Calculated properties

Compound, Space group, Case, experiment, Functional, Remark, Result
AlB₄As₅(112̄0) surface, R3m, film 3.5 angstroms in thickness, -, GGA-PBEsol, -, mean nearest-neighbor separation 2.018 Å; film thickness t from the outermost nuclear positions 2.978 Å; smallest interatomic separation 1.962 Å
Cd₂ZnSe₂Te, Cm, "neutral Se-site vacancy (next to 2 Cd and 2 Zn), supercell size: 36 atoms", -, HSE06 hybrid DFT, -, calculated widest band gap in the vicinity of the Fermi level 2.051 eV; calculated ε(lowest unoccupied) − ε(highest occupied) 2.051 eV
HfTiGe2Si2, F222, "(110) surface, 6.5 Å film", -, GGA-PBE, doubtful: it includes the strain energy of another functional's geometry, surface energy σ 1.56 J m-2
platinum(IV) sulfide, P3̄m1, "atomically thin sheet, number of layers: 3", -, DFT-LDA, -, electron affinity 5.11 eV
Al₄AsP₃, Pm, -, -, GGA-PBE, -, "directionally averaged hole effective mass (harmonic mean) 0.230 mₑ; Hill-averaged shear modulus GH 40.90 GPa; Hill Young's modulus EH 102.8 GPa; highest Γ-point phonon frequency of the simulation cell 438.3 cm-1; E_mix (ref. AlP and AlAs, both R3̄m) 10.31 meV atom⁻¹; VRH Poisson's ratio 0.256"
Ba₃SrZr₂Sn₂O₁₂, I4mm, -, -, r2SCAN meta-GGA, doubtful, directionally averaged hole effective mass (harmonic mean) 1.431 mₑ
In2AlSb3, P3m1, "(11-20) surface, 6.8 Å film", -, GGA-PBEsol, -, ionization potential 4.73 eV
In₃PAsSb(112̄0) surface, P3m1, film 8.7 angstroms in thickness, -, HSE03, -, calculated E_gap 1.38 eV
SnGe(112̄0) surface, P6₃mc, "hydrogen-terminated film, 6.5 Å thick", -, GGA-PBEsol, -, slab thickness between the outermost non-H nuclei 4.234 Å; d_min (non-H atoms only) 2.620 Å
BaCaTi2O6, Amm2, -, -, r2SCAN meta-GGA, -, lattice parameter along the a axis 7.818 Å; lattice constant b 5.579 Å; c-axis length 5.618 Å
Ga₄P₂AsSb(112̄0) surface, R3m, film 8.0 angstroms in thickness, -, GGA-PBEsol, -, mean nearest-neighbor separation 2.399 Å; film thickness t from the outermost nuclear positions 7.282 Å; smallest interatomic separation 2.321 Å
Cu₃Zn(112̄0) surface, R3̄m, film 5.1 angstroms in thickness, -, GGA-PBE, doubtful: it includes the strain energy of another functional's geometry, surface energy σ 1.32 J m-2
Ga₂AlAs₃(112̄0) surface, P3m1, film 10.0 angstroms in thickness, -, GGA-PBEsol, -, calculated Eg (direct) 1.092 eV
Hg₂ZnSeTe₂, Imm2, -, -, PBE+D3(BJ), -, calculated E_gap 0.00 eV
α-quartz silicon dioxide, -, -, "a = 4.913 Å (low quartz (α-quartz)), density = 2.65 g/cm³ (α-quartz (low quartz))", GGA-PBEsol, -, lattice parameter along the a axis 4.948 Å; c-axis length 5.441 Å; mass per unit volume 2.594 g/cm^3; mean nearest-neighbor separation 1.621 Å; smallest interatomic separation 1.621 Å
NbMo₃Se₈, Pmm2, -, -, r2SCAN meta-GGA, doubtful: it includes the strain energy of another functional's geometry, formation enthalpy -0.79 eV per atom
rock-salt sodium fluoride(110) surface, -, film 11.3 angstroms in thickness, bulk NaF (Fm-3m): band gap = 11.5 eV, r2SCAN meta-GGA, -, calculated E_gap 5.83 eV
fcc ruthenium metal(311) surface, -, film 11.5 angstroms in thickness, "Ru (hexagonal close packed, P63/mmc): work function = 4.71 eV", GGA-PBE, -, work function φ 4.45 eV
Li3AlGa2S6, C2, "sheet, 1 layer", -, DFT-LDA, doubtful: it includes the strain energy of another functional's geometry, cleavage energy Ecl 0.30 J m-2
ZnO, P42/mnm, "(100) surface, 5.6 Å film", -, DFT-LDA, -, mean nearest-neighbor separation 1.843 Å; film thickness t from the outermost nuclear positions 3.094 Å; smallest interatomic separation 1.829 Å
BaI2, Pnma, -, "density = 5.15 g/cm³ (orthorhombic, 298 K), a = 8.922, b = 5.304, c = 10.695 Å (diffraction, on the paper's own axes)", DFT-LDA, -, mass per unit volume 5.617 g/cm^3; mean nearest-neighbor separation 3.417 Å; lattice parameter along the a axis 8.643 Å; lattice constant b 5.123 Å; c-axis length 10.45 Å; mean separation ⟨d⟩ between iodine and its 12 closest neighbors 3.872 Å
Cu₂AlBSe₄, I4̄, -, -, MS2, doubtful: it includes the strain energy of another functional's geometry, "E_mix (ref. CuBSe₂ and CuAlSe₂, both I4̄2d) 10.23 meV atom⁻¹"
Mo₄BCP₂, P3̄m1, "Cl dopant on a P site, 1-in-8 replacement", -, GGA-PBE, -, lattice parameter along the a axis 3.232 Å; c-axis length 11.51 Å; mean dopant–neighbour distance over the 6 closest atoms 2.742 Å; ΔV/V (per-atom volumes) 1.484 %
In2GaAlAs4, Cm, "(010) surface, 10.5 Å film", -, HSE06@PBE, -, ionization potential 5.36 eV